Simulation summary

When cuprite dicopper oxide(111) (9.8 Å thick film) is calculated with HSE03, the theoretical direct band gap is 1.636 eV. When bulk Cu2O (Pn-3m) is measured, the band gap is 2.1 eV (direct). We ran PBE on a 2D slab of monoclinic AgP2SbSe6 (space group C2) (2 layers thick) and found that its harmonic average of the effective mass of holes over crystal directions is 0.958 mₑ. When the (010) surface of CoPtSi2 (space group Pmc21) (11.8 Å film) is calculated with LDA, the average DOS within approximately ±0.2 eV of the Fermi level is 0.312 states/eV per atom. When Al substituting for Ge (next to 2 Ge, 2 Pd and 4 Pt) in Pt3PdGe2Si2 (space group Pm) (25% Al) is calculated with r2SCAN, the average DOS within approximately ±0.4 eV of the Fermi level is 0.230 states/eV per atom. When rhombohedral ZnSiBi2 (space group R3m) is calculated with PBE+D4 (remark: doubtful: it includes the strain energy of another functional's geometry), the enthalpy of formation is 0.3 eV/atom. When Ba substituting for Sr in β-SrSi2 (space group I41/amd) (1 in 10) is calculated with PBEsol, the average DOS within approximately ±0.4 eV of the Fermi level is 0.296 states/eV per atom. We ran EAM (force field) on triclinic Pd3NiPt4Fe4 (space group P1) and found that its polycrystalline shear wave velocity is 2.037 km s⁻¹ and its ΘD (elastic) is 289.1 K. When cubic Si4GeC3 (space group P-43m) is calculated with PBEsol, the highest phonon frequency at q = 0 for the cell used in the calculation is 649.0 1/cm and the mixing energy relative to SiC and SiGe in the F-43m structure is 396.9 meV per atom. When hexagonal tantalum disilicide(0001) (10.9 Å thick film) is calculated with LDA, the vacuum work function is 4.4 eV. In the lab, TaSi2 (P6222) shows a work function of 4.71 eV (298 K). We ran LDA on monoclinic PdPtTe4 (space group C2/m) (remark: doubtful: it includes the strain energy of another functional's geometry) and found that its enthalpy of formation is -0.3 eV/atom. When tetragonal KCsF2(110) (space group P4/mmm) (8.8 Å thick film) is calculated with HSE06@PBE, the theoretical direct band gap is 6.225 eV. When a sheet of InGa2AlS6 (space group Cm) (2 layers) is calculated with PBE+D3(BJ) (remark: doubtful), the E_vac − E_CBM is 5.3 eV. When orthorhombic Ag2Sr (space group Imma) is calculated with r2SCAN, the lattice parameter a is 4.818 Å, the unit-cell parameter b is 7.711 Å and the cell parameter along the c axis is 8.257 Å. Experimentally, it has a = 4.817, b = 7.71, c = 8.263 Å (diffraction, on the paper's own axes). We ran HSE06@PBE on a neutral O interstitial in wurtzite ZnO (space group P63mc) (36-atom cell) and found that its theoretical largest gap near EF is 2.273 eV and its theoretical energy separation between the highest filled and lowest empty states is 2.273 eV. Experiment gives undoped ZnO (hexagonal, P63mc) a band gap of 3.3 eV. We ran MACE-MPA-0 (machine-learned potential) on cubic Ca6SiCO2 (space group Fm-3m) and found that its Hill shear modulus is 40.62 GPa, its aggregate Young's modulus Y (VRH) is 100.0 GPa, its highest phonon frequency at q = 0 for the cell used in the calculation is 368.0 1/cm, its ν_VRH is 0.231, its longitudinal acoustic velocity (polycrystalline average) is 6.766 km s⁻¹ and its polycrystalline shear wave velocity is 4.002 km s⁻¹. When a Te-on-Br substitution in hexagonal ruthenium(III) bromide (space group P63/mcm) (on 1 of 18 sublattice sites) is calculated with PBE+D3(BJ), the lattice parameter a is 6.380 Å, the cell parameter along the c axis is 5.872 Å, the mean distance between the dopant and its 2 nearest neighbours is 2.532 Å and the per-atom volume change ΔV/V0 is -0.718 %. When Al6PSb4As (space group Pm) is calculated with r2SCAN, the enthalpy of formation is -0.3 eV/atom. We ran HSE06@PBE on trigonal AlGa3As4(11-20) (space group P3m1) (10.0 Å thick film) and found that its theoretical Eg is 1.9 eV. Measurements on Ga0.75Al0.25As (alloy, F-43m) find a band gap of 1.81 eV (film, 300 K, direct, reflectivity). We ran PBEsol on a neutral Si vacancy (next to 4 Si) in SnSi3 (space group P3m1) (36-atom cell) (remark: doubtful) and found that its total spin magnetic moment of the cell is 0.236 μ_B and its largest local spin magnetic moment μ_spin is 0.022 μ_B. When germanium-I(001) (film thickness: 10.1 Å, termination: H) is calculated with MACE-MPA-0 (machine-learned potential), the γ (relative to bulk and molecular H2) is 0.561 J/m². When alpha-quartz germanium oxide(0001) (space group P3121) (13.3 Å thick film) is calculated with r2SCAN+SOC, the ionization energy is 8.8 eV. When a neutral O vacancy defect in alpha-cristobalite silicon dioxide (space group P41212) (24-atom supercell) is calculated with PBEsol, the mean radial shift ⟨Δr⟩ of the defect's first neighbours (negative if inward) is -0.298 Å and the maximum host-atom displacement is 0.833 Å. When a neutral O interstitial in BaCd2CSe (space group P3m1) (under -1% of biaxial strain in the (0001) plane (on the ordered crystal's own axes), 30-atom cell) is calculated with PBE, the maximum host-atom displacement is 0.564 Å. We ran PBEsol on a neutral N vacancy defect (site 1 of 3) in rhombohedral InSc4N5 (space group R-3m) (30-atom supercell) and found that its theoretical energy separation between the highest filled and lowest empty states is 0.000 eV. When a Mg-on-Li substitution (site 1 of 2) in β-trilithium phosphate (space group Pmn21) (on 1 of 12 sublattice sites) is calculated with PBE, the total spin magnetic moment of the cell is 0.986 μ_B and the largest local spin magnetic moment μ_spin is 0.091 μ_B. When tetragonal Co5Ge2Si3 (space group P4/mmm) is calculated with PBEsol, the volume per atom is 11 Å³/atom. We ran SevenNet-l3i5 (machine-learned potential) on MnCoP (space group Pnma) and found that its volume per atom is 11 Å³/atom. Experimentally, it has a volume of 11.63 Å³/atom (diffraction). We ran PBE+D3(BJ) on a 2D slab of monoclinic Sn3HfS8 (space group C2/m) (1-layer) and found that its enthalpy of formation is -0.7 eV/atom. We ran MACE-MPA-0 (machine-learned potential) on orthorhombic PtNiGeSi (space group Pmn21) and found that its volume per atom is 15 Å³/atom. When a Mn-on-Li substitution in cubic Al2PdLi (space group Fm-3m) (on 1 of 8 sublattice sites) is calculated with PBEsol, the average DOS within approximately ±0.4 eV of the Fermi level is 0.279 states/eV per atom. We ran PBEsol on a Pt-on-Pd substitution in sudburyite (palladium antimonide) (on 1 of 16 sublattice sites) and found that its lattice parameter a is 4.090 Å, its cell parameter along the c axis is 5.576 Å, its mean distance between the dopant and its 8 nearest neighbours is 2.756 Å and its per-atom volume change ΔV/V0 is 0.105 %. We ran PBE on the (10-10) surface of Na2MgPb (space group P63/mmc) (17.8 Å film) and found that its average nearest-neighbor distance ⟨dNN⟩ is 3.119 Å, its slab thickness between the outermost nuclei is 16.59 Å and its minimum interatomic distance is 2.910 Å.